Simulation summary

Ni4P2Ti (space group P42/mnm, no. 136) by r2SCAN → theoretical energy band gap 0.00 eV
Ta2Sn2S7Se (space group P3m1), Sb substituting for S (site 1 of 7), 1 in 28 by rVV10 → electronic density of states near the Fermi level (within about 0.4 eV) 0.382 states/eV per atom
Cs2PbF6 (space group P-3m1) by HSE06 → theoretical energy band gap 5.95 eV
(101)-oriented Nb2Si2Ti surface (space group P4/mbm, no. 127), 9.2 Å film by r²SCAN+SOC → electronic density of states near the Fermi level (within about 0.2 eV) 0.500 states/eV per atom
Co2LaY (space group Amm2, no. 38), neutral antisite Co on the Y sublattice (CoY), 28-atom cell by HSE06 → electronic density of states near the Fermi level (within about 0.4 eV) 0.548 states/eV per atom, spin polarization near the Fermi level -8.11 %, net spin magnetisation per cell 14.91 Bohr magnetons, largest on-site spin moment 2.241 Bohr magnetons
AsCuLa (space group Cmcm, no. 63) by r2SCAN → cell volume per atom 21.5 A^3/atom
Ni2Sn3, (0001) thin film, about 12 Å thick, with In for the outermost Sn by HSE12s (remark: doubtful) → electronic density of states near the Fermi level (within about 0.2 eV) 0.368 states/eV per atom
PdScSn (space group P-62c, no. 190) by PBEsol (remark: doubtful) → electronic density of states near the Fermi level (within about 0.4 eV) 0.416 states/eV per atom
MgY8S4 (space group I4/m), (101) surface, 11.0 Å film by r2SCAN → theoretical energy band gap 0.00 eV
(100)-oriented NiRb2Sb2 surface (space group Cmcm, no. 63), 11.0 Å film by SevenNet-0 (machine-learned potential) → surface formation energy 0.11 J/m^2
ilmenite-type ZnGeO3 (space group R-3), Se substituting for Ge, 1 in 8 by PBEsol → substitutional energy 4.24 eV
SSn (space group Cmc21, no. 36) by r²SCAN+rVV10 → theoretical energy band gap 1.07 eV; vs lab value: SSn (Pnma): band gap 1.08 eV (300 K, optical absorption)
ordered CaAuP0.5Sb0.5 (space group P3m1, no. 156) by vdW-DF3-opt2 (remark: doubtful: it includes the strain energy of another functional's geometry) → enthalpy of formation -0.82 eV atom⁻¹
ilmenite NiTiO3 (space group R-3), W substituting for Ti, 1 in 8 by sX-LDA (remark: not the ground state; doubtful) → theoretical largest Eg near the Fermi energy 3.581 eV, theoretical HOMO-LUMO energy gap ΔEHL 0.875 eV, net spin magnetisation per cell 14 Bohr magnetons, largest on-site spin moment 1.808 Bohr magnetons
(111)-oriented CIn2Ni6 surface (space group Fm-3m, no. 225), 13.0 Å film by HISS → E_vac − EF 4.92 eV
LiAgSO4 (space group I-4), (100) surface, 7.6 Å film by HSE06 → average nearest-neighbor distance ⟨dNN⟩ 1.649 Å, slab thickness between the outermost nuclei 7.136 Å, separation of the closest pair of atoms 1.454 Å
GeS (space group P21/m, no. 11) by HSE06 → theoretical largest Eg near the Fermi energy 0.900 eV, theoretical HOMO-LUMO energy gap ΔEHL 0.900 eV; vs lab value: GeS (orthorhombic layered alpha-GeS, Pnma): band gap 1.56 eV (300 K, optical absorption)
(100)-oriented In3Ru surface (space group Pnma, no. 62), 7.3 Å film by HISS → electronic density of states near the Fermi level (within about 0.2 eV) 0.323 states/eV per atom
(100)-oriented BaGa3Pt surface (space group I4mm, no. 107), 11.2 Å film by HSE06 (remark: doubtful: it includes the strain energy of another functional's geometry) → surface formation energy 0.84 J/m^2
(10-10)-oriented Au4Ca2MgSr surface (space group R-3m, no. 166), 4.3 Å film by HSE06 → E_vac − EF 2.60 eV
Co3CuTaTi (space group R3m, no. 160), Hf substitutional on Ti (HfTi), 1 in 4 by r2SCAN → substitutional energy -0.13 eV
(110)-oriented Al5Pt4Rh surface (space group P4/m, no. 83), 19.1 Å film by PBEsol → electronic density of states near the Fermi level (within about 0.2 eV) 0.381 states/eV per atom
CoCrV4 (space group P4/mmm, no. 123) by PBEsol → elastic stiffness coefficient c33 361.2 GPa, elastic stiffness coefficient c44 55.58 GPa, Hill-averaged Poisson ratio 0.364, aggregate compressional wave velocity VP 6.667 km s⁻¹, transverse acoustic velocity vT in polycrystalline form 3.086 km s⁻¹, ΘD (elastic) 451.3 K
BaTa2O6 (space group P-31m), Ru substituting for Ta, 16.7% Ru by LAK → net spin magnetisation per cell 3 Bohr magnetons, largest on-site spin moment 2.235 Bohr magnetons
Mg2OS (space group Pmmn, no. 59), neutral native Mg interstitial (Mg_i), 32-atom cell by r2SCAN → maximum change in position of a host atom 1.721 Å
Co3MnNi5Pt7 (space group Imm2, no. 44) by MACE-MPA-0 (machine-learned potential) → enthalpy of formation -0.11 eV atom⁻¹
Ba8CuPd3 (space group R-3m, no. 166) by r2SCAN → a 9.266 Å, c-axis lattice parameter 22.77 Å
Au3Cu, (0001) thin film, about 12 Å thick ({0001} on the underlying hexagonal axes), with Zn for the outermost Au by r2SCAN (remark: doubtful) → electronic density of states near the Fermi level (within about 0.2 eV) 0.314 states/eV per atom
Zr8N2O (space group C2/m), (010) surface, 11.5 Å film by PBEsol → surface formation energy 2.21 J/m^2
V2FeS4 (space group Pm) by PBEsol → electronic density of states near the Fermi level (within about 0.4 eV) 0.583 states/eV per atom, formation energy referenced to the P63/m phases of V3S4 and Fe3S4 -11.95 meV per atom
CrMoN4W2 (space group P-6m2, no. 187), neutral interstitial C atom (C_i), 32-atom cell by r2SCAN → maximum change in position of a host atom 0.782 Å
(001)-oriented Pd3Ta surface (space group Pmmn, no. 59), 14.5 Å film by r²SCAN+SOC → surface formation energy 1.83 J/m^2